First-principles data

alpha-MnAs (P63/mmc) by OFR2 → mean atomic volume 16 Å3/atom [measured: MnAs (Pnma): volume = 16.73 Å³/atom (diffraction)]
Cu2CdSnTeS3 (Cm, monoclinic) by r2SCAN → mean atomic volume 23 Å3/atom
tetragonal MoSi2 by r2SCAN → mean atomic volume 13 Å3/atom [measured: volume = 13.42 Å³/atom (diffraction)]
Fe8Ir (R-3, rhombohedral) by r2SCAN → mean atomic volume 12 Å3/atom
Hf4CoAg (P4/mmm) by r2SCAN → mean atomic volume 19 Å3/atom
La2Pd6Zn (P-3m1, trigonal) by r2SCAN → mean atomic volume 19 Å3/atom
AcSb (Fm-3m, cubic) by r2SCAN+rVV10 → mean atomic volume 39 Å3/atom
Ru2NbSi (Fm-3m, cubic) by r2SCAN → mean atomic volume 14 Å3/atom
Y3Pd12Bi (P4/mmm) by r2SCAN → mean atomic volume 17 Å3/atom
Mn6Fe7 (R-3m) by r2SCAN → mean atomic volume 13 Å3/atom
MgV47N24 (Cm) by r2SCAN → mean atomic volume 10 Å3/atom
rocksalt YN by r2SCAN+rVV10 → mean atomic volume 15 Å3/atom [measured: volume = 14.50 Å³/atom (diffraction)]
LuPb2 (P6/mmm) by r2SCAN → mean atomic volume 29 Å3/atom [measured: LuPb2 (I4/mmm): volume = 30.03 Å³/atom (diffraction)]
Ge3Se4 (P2_12_12_1, orthorhombic) by r2SCAN+rVV10 → mean atomic volume 26 Å3/atom
Gd2W3O12 (Pbcn, orthorhombic) by r2SCAN → mean atomic volume 22 Å3/atom
Hg8Zn3NiSe12 (P1, triclinic) by r2SCAN+rVV10 → mean atomic volume 26 Å3/atom
Hf2SnC MAX phase by PBEsol → mean atomic volume 17 Å3/atom
VMo2O6 (P4_2/mnm, tetragonal) by r2SCAN+U+rVV10 → mean atomic volume 11 Å3/atom
Sr24ZnIr7O48 (P-1) by r2SCAN → mean atomic volume 14 Å3/atom
WC-type TaN by r2SCAN → mean atomic volume 11 Å3/atom [measured: volume = 10.78 Å³/atom (diffraction)]
Sr2GaTaO6 (I4/m, tetragonal) by r2SCAN+rVV10 → mean atomic volume 12 Å3/atom [measured: volume = 12.27 Å³/atom (298 K, diffraction)]
KAlSi3O8 (P-1, triclinic) by r2SCAN → mean atomic volume 14 Å3/atom
Mg2CdS3 (Fdd2, orthorhombic) by r2SCAN+rVV10 → mean atomic volume 23 Å3/atom
CdIn4Sb4S (Cm, monoclinic) by r2SCAN+rVV10 → mean atomic volume 33 Å3/atom
Fe4Co8Ga3Si (Pm-3m, cubic) by r2SCAN → mean atomic volume 11 Å3/atom
Zr3TlS (Cmcm) by r2SCAN → mean atomic volume 21 Å3/atom
Y3InO6 (R-3, rhombohedral) by r2SCAN → mean atomic volume 14 Å3/atom
Ca4ZnFe3Si8O24 (P2, monoclinic) by r2SCAN+U → mean atomic volume 11 Å3/atom
Sc4Pt3Ga (R3m, rhombohedral) by r2SCAN → mean atomic volume 18 Å3/atom
Ba7In3O2 (Cmmm, orthorhombic) by r2SCAN → mean atomic volume 34 Å3/atom
Na2Ni2C12O12·2H2O (P2_1/c, monoclinic) by r2SCAN → mean atomic volume 10 Å3/atom
Ga2GeS (Pna2_1, orthorhombic) by r2SCAN → mean atomic volume 22 Å3/atom